Computed values

[PET-MAD-S 1.6 (machine-learned potential)] stannite-type Cu2ZnSnSe4, -1.6% isotropic strain within the (001) plane: volume per atom = 22.9 A^3/atom; vs measured: unstrained Cu2ZnSnSe4 (I-42m): volume 22.93 Å³/atom (diffraction)
[GGA-PBE] SrHfZn2 (space group P4/mmm): lattice constant a = 3.478 Å, cell parameter along the c axis = 7.452 Å, crystal density = 7.311 g cm⁻³, mean distance to the closest neighbouring atom = 2.984 Å, min. Zn–1NN distance = 2.867 Å, first-shell Zn bond distance (max.) = 2.946 Å
[GGA-PBEsol] BaSr7Zn4S12 (space group Pm): volume per atom = 23.7 A^3/atom
[PW91] PdCo3 (space group P4/mmm): volume per atom = 12.1 A^3/atom
[GGA-PBEsol] Zr4Al2SbP (space group Pm): volume per atom = 19.1 A^3/atom
[rSCAN] YAlBN3 (space group P3m1): computed energy band gap = 1.94 eV
[HSE06@PBE] SnO2 (space group P6222): computed smallest direct gap = 3.800 eV; vs measured: SnO2 (P42/mnm): band gap 3.6 eV (bulk)
[HSEsol] KLaHf2O6 (space group Amm2): computed smallest direct gap = 5.286 eV
[MACE-MPA-0 (machine-learned potential)] ZrTi3Mo4Si8 (space group C2), -2.25% [100] uniaxial strain (remark: doubtful: it relaxed to a cell whose proportions differ from the given one's by over 8%): E_strain = 1.674 meV/atom, uniaxial stress (tension positive) = -1.463 GPa
[PET-OMAD-S (machine-learned potential)] Re3P2S3 (space group P-62m): elastic constant C44 = 63.47 GPa
[mBJ] InAl2F9 (space group P4/mmm): me* = 0.77 m_0
[PBE+D3(BJ)] TiS2 (space group P-3m1): DOS near EF (about ±0.2 eV) = 0.181 states/eV per atom, ⟨vF⟩ = 3.364 10⁵ m/s
[GGA-PBEsol] Bi2Sb (space group C2/m), -1% [001] uniaxial strain: first-shell Sb bond distance (max.) = 3.405 Å, average Poisson strain = 0.398 %
[TPSS] SnS2, freestanding sheet, +4% in-plane biaxial strain: EA = 5.36 eV
[GGA-PBEsol] BaSrTi2O6 (space group Cm), +3% isotropic strain within the (001) plane: computed energy band gap = 2.27 eV; vs measured: Ba0.5Sr0.5TiO3 (alloy, Pm-3m): optical gap 3.05 eV (film, spin-coated at 5500 rpm on Si, annealed at 850 C, Tauc plot from reflectance)
[GGA-PBE] cubic SrHfO3 (space group Pm-3m), under 12 GPa: computed energy band gap = 3.91 eV; vs measured: SrHfO3 (cubic perovskite, Pm-3m) at ambient pressure: band gap 6.1 eV